[DFT-r2SCAN] Ti₂Ge₃ [Cmce, no. 64]: rigidity modulus = 60 GPa, elastic modulus = 153 GPa
[DFT-r2SCAN] ordered Hf₀.₅Zr₁.₅C [R-3m, no. 166]: E_f = -0.7 eV/atom
[PBEsol+DMFT at 600 K with a fixed double counting, paramagnetic] Ti5CuSb3 [P63/mcm]: DMFT-calculated electronic gap of the paramagnet = 0.0 eV, mass renormalisation factor within DMFT = 1.20, linear specific-heat coefficient γ (DMFT, per f.u.) = 14.5 mJ/(mol K²), highest DMFT-calculated instantaneous local moment along the quantization axis = 1.70 μB, largest long-lived local moment along one axis in paramagnetic DMFT = 0.20 μB
[DFT-r2SCAN] pyrochlore Lu₂Ti₂O₇ [Fd-3m, no. 227]: volumetric mass density = 7.41 g/cm3, ΔE vs. competing phases = 19 meV per atom, cohesive energy E_c = 7.04 eV/atom; vs expt.: density = 7290 kg/m³
[r²SCAN+rVV10] Rb₂Na₄Co₂O₅ [P4₂/mnm, no. 136]: E_f = -1.4 eV/atom
[DFT-HSE06] MgAl₂O₄ spinel: Young's modulus E from the HSE06 hybrid functional = 272 GPa, HSE06 shear modulus G = 107 GPa, bulk modulus of elasticity = 202 GPa; vs expt.: Young's modulus = 238 GPa (ceramic), shear modulus = 108.2 GPa (300 K), bulk modulus = 196.9 GPa (spinel, single crystal, 298 K, adiabatic)
[r²SCAN+rVV10] zinc-blende CdSe: E_f = -0.7 eV/atom; vs expt.: CdSe (P63mc): formation enthalpy = -144.4 kJ/mol (298 K, third-law analysis of optical vapour pressures and published emf data)
[DFT-r2SCAN] elpasolite K₂NaAlF₆: atomic volume = 13 Å^3/atom; vs expt.: volume = 13.36 Å³/atom (diffraction)